Computed values

Compound  Space group  Case  experimental value  Theory  Remark  Result
CaCu2Si  R-3m  (11-20) surface, 8.1 Å film  -  r²SCAN  -  average nearest-neighbour interatomic distance 2.486 Å; vertical distance between the film's topmost and bottommost nuclei 6.266 Å; shortest interatomic distance 2.346 Å
NiCu4Al5  P4/mmm  -  -  r²SCAN  -  lattice parameter a 2.951 Å; lattice parameter c 14.52 Å; crystallographic density D_x 5.878 g cm⁻³; average nearest-neighbour interatomic distance 2.529 Å; shortest interatomic distance 2.489 Å
LaZnIn  P31m  -  -  r2SCAN+D3(BJ)-ATM  -  density of states N(E) averaged over approximately E_F ± 0.4 eV 0.615 states/eV per atom
ZrMnSrN₃  P2₁/m, no. 11  -  -  PBEsol  -  lattice parameter a 7.175 Å; lattice parameter b 3.302 Å; lattice parameter c 7.498 Å; crystallographic density D_x 5.313 g cm⁻³; average nearest-neighbour interatomic distance 2.049 Å; cell angle beta (conventional cell) 104.0 degrees
SrNiCu2  R-3m  (11-20) surface, 8.2 Å film  -  HSE06  -  workfunction 3.2 eV
TbScGe  I4/mmm  (001) surface, 7.7 Å film  -  r²SCAN  -  workfunction 2.3 eV
W₂Ca₂N₅  C2/m, no. 12  (001)-oriented surface, 22.8 Å thin film  -  HSE06  -  workfunction 2.7 eV
ZnRu₃Si₂  P4/mmm, no. 123  -  -  PBEsol  -  bulk modulus 241 GPa
NiC₂N₂S₂  C2/m, no. 12  neutral Cᵢ center, 42 atoms per supercell, pure elements as reference  -  r2SCAN+rVV10  -  formation enthalpy 2.7 eV
Fe₃MnSi₈  P4/mmm, no. 123  -  -  PBEsol+DMFT  -  largest paramagnetic-state d-shell local moment at long times 0.445 μB; largest instantaneous d-shell magnetic moment 1.798 μB
zinc titanium nitride  I-42d, no. 122  C_N center, 1/16 substitution  -  PET-OMat-S (machine-learned potential)  -  energy of substitution 3.5 eV
monoclinic sodium metathioantimonite  C2/c, no. 15  (001)-oriented surface, 14.2 Å thin film  -  HSE06  -  specific surface energy 0.2 J/m^2
Ba2Mn3As2O2  I4/mmm  -  -  r2SCAN+SOC  not the ground state  calculated bandgap energy 0.0 eV
β-nickel monoaluminide  -  -  -  AM05  -  density of states N(E) averaged over approximately E_F ± 0.4 eV 0.447 states/eV per atom
SnVS₂Se₂  P2/m, no. 10  -  -  LDA  -  net spin moment 0.1 μ_B/atom
Al₇Cu  Fm-3m, no. 225  Ag_Cu center, dopant: Ag, 25%  -  r²SCAN  doubtful: the k-mesh, or the interpolation on it, may be too coarse  density of states N(E) averaged over approximately E_F ± 0.4 eV 0.328 states/eV per atom
Ti2Pd5  C2/c  -  -  MEAM (force field)  -  lowest zone-center optical phonon frequency (negative if imaginary) 92.52 cm⁻¹
In₄N₂PAs  P-42m, no. 111  neutral Vac_P center, 32 atoms per supercell, pure elements as reference  -  OFR2  doubtful: it includes the strain energy of another functional's geometry  formation enthalpy 0.6 eV
RbCdIrCl6  P312  (11-20) surface, 9.8 Å film  -  r2SCAN+rVV10  -  specific surface energy 0.5 J/m^2
GaV₂C  P6₃/mmc, no. 194  Y_V center, dopant: Y, 6.25%  -  HSE06  -  density of states N(E) averaged over approximately E_F ± 0.4 eV 0.392 states/eV per atom
ScInS3  -  neutral S vacancy (next to 2 In and 1 Sc) in a sheet, 20-atom cell  -  PBEsol  doubtful  E_vac − E_CBM 5.0 eV
Ga₂Zn₂Au₅  -  slab cut parallel to the (001) plane, around 10 Å in thickness, indices relative to the ordered structure's axes, outermost Au exchanged for Pt  -  r²SCAN  -  density of states N(E) averaged over approximately E_F ± 0.2 eV 0.232 states/eV per atom
ordered Cd₀.₂₅Hg₀.₂₅Zn₀.₅S  Pm, no. 6  Ga_Cd center, 1/4 substitution  -  r²SCAN  -  energy of substitution 0.9 eV
Pt₄LaCa  F-43m, no. 216  neutral Vac_Ca center, periodic cell with 24 atoms  -  r²SCAN  -  average outward breathing displacement of the defect's nearest neighbours -0.039 Å; maximum host-atom displacement 0.352 Å
CoCs₂S₂F  P-3m1, no. 164  neutral Vac_S center, 24 atoms per supercell, pure elements as reference  -  PBEsol  doubtful  formation enthalpy 2.2 eV
Sn₂Sr  P-3m1, no. 164  Ga_Sn center, 1/18 substitution  -  PBEsol  -  energy of substitution -0.1 eV
AlHgSCl  P3m1, no. 156  (11-20)-oriented surface, 5.4 Å thin film  -  r²SCAN  -  ionization potential (IP) 6.7 eV
ZnMnHg₄Mg₂Te₈  I-42m, no. 121  -  -  BEEF-vdW  -  net spin moment 0.3 μ_B/atom
In3PAs2  Imm2  -  In3PAs2 (alloy, F-43m): band gap = 0.7 eV (0 K, transmission edge and photoluminescence)  HSE06  -  calculated bandgap energy 0.7 eV
RbKSc2As2O  I4mm  (100) surface, 4.3 Å film  -  PBEsol  -  ionization potential (IP) 2.4 eV
RuTi₅  P6₃/mmc, no. 194  (10-10)-oriented surface, 9.4 Å thin film  -  HSE06  -  workfunction 3.8 eV
M-yttrium orthotantalate  C2/c, no. 15  K_Y center, 1/8 substitution  -  optB88-vdW  doubtful: it includes the strain energy of another functional's geometry  energy of substitution 10.3 eV